In experiments on I (Cmce), the band gap is 1.3 eV. Calculations on orthorhombic I [Cmce] (on the r2SCAN+rVV10 structure) with LC-ωPBE yield a computed smallest direct gap of 6.74 eV.

Experiment gives Cs3Sb2Br9 (P-3m1) an optical gap of 2.3 eV (powder). Calculations on Cs3Sb2Br9 [P-3m1] (on the r2SCAN+rVV10 structure) with HSE06 yield a computed smallest direct gap of 2.38 eV.

Calculations on α-Li3BO3 with r2SCANh yield a computed smallest direct gap of 7.08 eV.

With revPBE+D3, we obtain for thortveitite-type Mn2P2O7 (remark: D3 may have made this false) a computed smallest direct gap of 2.67 eV.